L12 CrPt₃
functional: MACE-MPA-0 (machine-learned potential)
cell volume per atom: 15 A^3/atom
measured: volume = 14.52 Å³/atom (diffraction)

tetragonal Fe₈Cd in #139
functional: DFT-PBEsol
cell volume per atom: 12 A^3/atom